DFT results

At the HSE06@PBE level, zinc blende AlAs [#216] ((110)-plane biaxial strain: -1.6%) shows a calculated Eg of 1.87 eV. As measured, unstrained AlAs (F-43m) has a band gap of 2.16 eV.
At the DFT (PBEsol) level, cubic BAs [F-43m] (-3% biaxial strain in the (001) plane) shows a D_calc of 5.464 g/cm^3, a mean nearest-neighbour distance of 2.039 Å, a distance from boron to the closest atom in its first coordination shell of 2.039 Å, a longest center-to-vertex distance in the B coordination polyhedron of 2.039 Å and a strain component in the direction normal to (001) of 1.574 %. When unstrained BAs (zincblende, F-43m) is measured, the density is 5.22 g/cm³ (300 K).
According to r2SCAN meta-GGA, trigonal CdTl2Ca3 [#164] (remark: doubtful: it includes the strain energy of another functional's geometry) has a mixing enthalpy with respect to Pm-3m CaTl and Pm-3m CaCd of -9.991 meV per atom.
According to PET-OMAD-S (machine-learned potential), trigonal AlYN2 [#156] (at a pressure of 6 GPa) (remark: without LO-TO splitting) has a highest-frequency Γ mode without LO–TO splitting of 733 cm⁻¹.
At the DFT (PBEsol) level, MgZnO2 [P4/mmm] shows an a of 3.003 Å, a c-axis length of 4.238 Å, a D_calc of 5.288 g/cm^3, a mean nearest-neighbour distance of 2.119 Å, a distance from magnesium to the closest atom in its first coordination shell of 2.119 Å and a longest center-to-vertex distance in the Mg coordination polyhedron of 2.123 Å.
According to DFT (PBEsol), AlBP2 [P-4m2] (+2% uniaxial strain along [100]) has a Hill-averaged shear modulus GH of 74.08 GPa, an aggregate Young's modulus Y (VRH) of 181.5 GPa, a strain energy Es of 3.605 meV per atom, an axial stress under uniaxial loading (tensile positive) of 3.772 GPa and a Hill-averaged Poisson ratio of 0.225.
According to DFT (PBEsol), hexagonal PdTe [#194] (same cell size and shape as ScTe) (remark: doubtful) has a ⟨vF⟩ of 4.493 10⁵ m/s.
According to DFT (PBEsol), cubic Laves phase Al2La [#227] has an a of 8.060 Å, a D_calc of 4.893 g/cm^3 and a mean nearest-neighbour distance of 3.014 Å. In experiments on it, a = 8.16 Å (C15 (Cu2Mg type)) and the density is 4.74 g/cm³ (X-ray density).
At the PET-OMat-S (machine-learned potential) level, C15 W2Hf shows a formation enthalpy of -0.15 eV atom⁻¹.
According to DFT (PBEsol), rhombohedral Ni3Se2 [#155] (same cell size and shape as Ni3S2) has a mean nearest-neighbour distance of 2.220 Å and an average distance from the Se site to its 6 nearest neighbors of 2.274 Å.
At the DFT-LDA level, rhombohedral CuAl [#166] shows a density of states N(E) averaged over approximately EF ± 0.2 eV of 0.324 states/eV per atom and a ⟨vF⟩ of 9.157 10⁵ m/s.
At the r2SCAN meta-GGA level, AlB2-type YB2 shows a density of states N(E) averaged over approximately EF ± 0.2 eV of 0.286 states/eV per atom, a ⟨vF⟩ of 6.494 10⁵ m/s, a direction-averaged Drude plasma frequency of 5.213 eV, a Drude ħω_p (ab-plane component) of 5.402 eV, an ωp ∥ c of 4.815 eV and a ρ × λ (directional average) of 12.21 10⁻¹⁶ Ω m².
According to DFT (PBE), auricupride (Cu3Au) (remark: doubtful) has a ⟨vF⟩ of 8.296 10⁵ m/s.
At the LAK level, rhombohedral AgNO3 [#167] shows an average volume per atom of 13.3 Å3/atom. Measurements on AgNO3 (Pbca) find a volume of 12.97 Å³/atom (diffraction).
At the PET-OMAD-S (machine-learned potential) level, rhombohedral YLiSe2 [#166] (remark: without LO-TO splitting) shows a highest-frequency Γ mode without LO–TO splitting of 277 cm⁻¹.
According to LDA (VWN), Ag2ZnGe [F-43m] has a density of states N(E) averaged over approximately EF ± 0.2 eV of 0.388 states/eV per atom and a ⟨vF⟩ of 8.429 10⁵ m/s.
According to MS2, trigonal TaSiC2 [#156] has a calculated Eg of 0.00 eV.
At the DFT (PBEsol) level, rock salt SrS (under +3% shear between [001] and [110]) (remark: doubtful) shows an effective mass of electrons of 0.40 mₑ.
According to GW (G0W0 from PBE), trigonal Zn2SrAs2 [#164] has a calculated smallest valence-to-conduction band gap at the same k-point of 0.927 eV.
At the r2SCAN meta-GGA level, trigonal Mg2SrN2 [#164] (remark: doubtful) shows an effective mass of electrons of 0.23 mₑ.
According to AM05, tetragonal Mo2TaTi [#99] (remark: without LO-TO splitting) has a highest-frequency Γ mode without LO–TO splitting of 284 cm⁻¹.
At the DFT (PBE) level, face-centered cubic Au (ε_biax = +2% in the (001) plane, all other strains zero) shows a density of states N(E) averaged over approximately EF ± 0.2 eV of 0.293 states/eV per atom, a ⟨vF⟩ of 13.49 10⁵ m/s, a direction-averaged Drude plasma frequency of 8.633 eV, a Drude ħω_p (ab-plane component) of 8.632 eV, an ωp ∥ c of 8.635 eV and a ρ × λ (directional average) of 8.980 10⁻¹⁶ Ω m². In experiments on unstrained Au (Fm-3m), the plasma energy is 8.7 eV, the plasma energy is 9.03 eV (Drude fit by eye to infrared optical constants) and the plasma energy is 9 eV.
At the DFT (PBEsol) level, Rb2HgO2 [I4/mmm] shows a bulk modulus K of 28 GPa.
According to DFT (PBEsol), trigonal AlCuIr2 [#156] has a ρ × λ (directional average) of 9.829 10⁻¹⁶ Ω m², a basal-plane ρλ of 8.813 10⁻¹⁶ Ω m², a ρλ along the c-axis of 12.78 10⁻¹⁶ Ω m², a Hill-averaged Poisson ratio of 0.285, a longitudinal sound velocity vl (polycrystalline) of 5.231 km/s and a polycrystalline shear wave velocity of 2.869 km/s.
According to PBEsol on HSE06 bands + SOC, B2NP [P3m1] (+1.8% shear strain between [11-20] and [1-100]) (remark: doubtful) has an electron mobility averaged over all directions at 300 K of 457.6 cm²/(V s) and a p-type carrier mobility at 300 K (orientational average) of 596.6 cm²/(V s).
According to DFT-LDA, GaAlSb2 [P-4m2] has a calculated smallest valence-to-conduction band gap at the same k-point of 0.338 eV.
At the DFT (PBEsol) level, rhombohedral Ca2N [#166] ((0001)-plane biaxial strain: +1.5%) shows a density of states N(E) averaged over approximately EF ± 0.2 eV of 0.313 states/eV per atom, a ⟨vF⟩ of 4.459 10⁵ m/s, a direction-averaged Drude plasma frequency of 2.639 eV, a Drude ħω_p (ab-plane component) of 3.165 eV, an ωp ∥ c of 0.929 eV and a ρ × λ (directional average) of 31.86 10⁻¹⁶ Ω m². As measured, unstrained Ca2N (R-3m) has a plasma energy of 2.78 eV (Drude-Lorentz fit to reflectivity).
At the DFT (PBEsol) level, trigonal Ta2HfC3 [#164] shows a room-temperature resistivity of 17.0 μΩ·cm.
According to DFT (PBEsol), WIr2Cu [P4/mmm] (on the lattice of WIr2Al) has a room-temperature resistivity of 14.4 μΩ·cm.
At the PET-OMAD-S (machine-learned potential) level, cubic ordered Zr0.75Ti0.25N [#221] shows an average volume per atom of 11.3 Å3/atom.
According to PET-OMat-S+D3(BJ) (machine-learned potential), BaMg2P2 [P-3m1] has a lattice thermal conductivity (κxx + κyy + κzz)/3 at 300 K of 6.439 W/(m·K), a phonon thermal conductivity perpendicular to the c-axis at 300 K of 6.905 W/(m·K), a lattice thermal conductivity parallel to c (300 K) of 5.508 W/(m·K) and a Tr(κL)/3 at 300 K with zero isotopic mass variance of 6.532 W/(m·K).
At the DFT (PBEsol) level, tetragonal AlScP2 [#115] shows a formation enthalpy of -0.67 eV atom⁻¹.